Computed values

Calculations on antifluorite Li2O (+1.2% biaxial strain in the (111) plane) with PET-OMat-S (machine-learned potential) yield a mean lattice thermal conductivity at 300 K of 17.05 W/(m K), a lattice thermal conductivity across the c axis at 300 K of 16.30 W/(m K), a lattice thermal conductivity along the c axis at 300 K of 18.57 W/(m K) and a mean lattice thermal conductivity at 300 K with a single isotope of each element of 17.55 W/(m K). Calculations on rock-salt MgS (Fm-3m) with DFT-PBEsol yield a computed smallest direct gap of 3.709 eV. Measurements on SrTe (Fm-3m) find a smallest direct gap of 3.6 eV (optical spectroscopy). With GW (G0W0 from LDA), we obtain for rock-salt SrTe (Fm-3m) a computed smallest direct gap of 3.579 eV. When LiI (cubic, Fm-3m) is measured, the density is 4.08 g/cm³. With DFT-PBEsol, we obtain for B2 LiI a density of 4.021 g/cm³, a mean distance to the nearest neighbour of 3.299 Å, a lattice constant a of 3.809 Å and a shortest distance from Li to another atom of 3.299 Å.